{"compound": "O4 Si1 Sn1", "space_group": "No. 82", "system": "same cell size and shape as GeSiO4", "method": "optB88-vdW", "harmonic average of the effective mass of holes over crystal directions [m0]": 2.198, "second-order elastic constant C11 [GPa]": 53.65, "second-order elastic constant C12 [GPa]": 23.71, "second-order elastic constant C13 [GPa]": 50.99, "second-order elastic constant C33 [GPa]": 52.18}
{"compound": "H1 Li1 O1", "space_group": "No. 129", "system": "+2% (001) biaxial strain, out-of-plane dimension fixed", "method": "r²SCAN+D3(BJ)", "harmonic average of the effective mass of holes over crystal directions [m0]": 1.899, "strain energy per atom [meV/atom]": 1.476, "average in-plane stress (tensile positive) [GPa]": 2.146}
{"compound": "H1 Na1 O1", "space_group": "No. 160", "method": "mBJ", "remark": "doubtful", "harmonic average of the effective mass of holes over crystal directions [m0]": 2.634}
{"compound": "wurtzite CdTe", "space_group": "P63mc", "method": "DFT-PBE", "harmonic average of the effective mass of holes over crystal directions [m0]": 0.171, "G_H [GPa]": 13.40, "Young's modulus E in the Hill approximation [GPa]": 35.73, "second-order elastic constant C11 [GPa]": 54.65, "second-order elastic constant C12 [GPa]": 28.80, "experiment": "CdTe (F-43m): hole mass 0.72 mₑ (of the heavy hole), shear modulus 14.2 GPa, Young's modulus 38.4 GPa"}
{"compound": "K1 La1 O6 Zr2", "space_group": "No. 121", "system": "(001)-plane biaxial strain: +1.2%", "method": "r²SCAN+rVV10", "harmonic average of the effective mass of holes over crystal directions [m0]": 1.366}
{"compound": "As2 B5 Sb3", "space_group": "No. 44", "method": "LAK", "harmonic average of the effective mass of holes over crystal directions [m0]": 0.230}
{"compound": "S2 Zr1", "space_group": "No. 164", "system": "(0001)-plane biaxial strain: -0.5%", "method": "PBE+D3(BJ)", "harmonic average of the effective mass of holes over crystal directions [m0]": 0.609, "strain energy per atom [meV/atom]": 0.598, "average in-plane stress (tensile positive) [GPa]": -0.819}
{"compound": "Al1 Ga5 P6", "space_group": "No. 8", "method": "revPBE", "harmonic average of the effective mass of holes over crystal directions [m0]": 0.266}
{"compound": "O9 Te1 W2", "space_group": "No. 65", "system": "+1.5% shear, axes [100] and [001]", "method": "WC", "harmonic average of the effective mass of holes over crystal directions [m0]": 1.768}
{"compound": "As2 Cl12 Cs4 Mg1", "space_group": "No. 166", "method": "PBE+D3(BJ)", "harmonic average of the effective mass of holes over crystal directions [m0]": 1.832}
{"compound": "beta-NaFeO2-type ZnGeN2", "system": "(001)-plane biaxial strain: +3%", "method": "revPBE", "harmonic average of the effective mass of holes over crystal directions [m0]": 0.392}
{"compound": "1T-HfSe2", "space_group": "No. 164", "method": "LDA (VWN)", "harmonic average of the effective mass of holes over crystal directions [m0]": 0.229}
{"compound": "Nb1 O5 Ta1", "space_group": "No. 11", "system": "+3.38% shear, axes [010] and [100]", "method": "DFT-PBEsol", "harmonic average of the effective mass of holes over crystal directions [m0]": 2.274}
{"compound": "C2 Na2 Pd1", "space_group": "No. 164", "system": "(0001)-plane biaxial strain: +2.4%", "method": "DFT (LDA)", "remark": "doubtful", "harmonic average of the effective mass of holes over crystal directions [m0]": 0.720}
{"compound": "C8 Si7 Sn1", "space_group": "No. 8", "system": "+4.5% shear, axes [001] and [010]", "method": "LAK", "harmonic average of the effective mass of holes over crystal directions [m0]": 0.724}
{"compound": "Br5 Cl1 Cs1 Pd1 Rb1", "space_group": "No. 44", "method": "rSCAN", "remark": "doubtful", "harmonic average of the effective mass of holes over crystal directions [m0]": 1.193}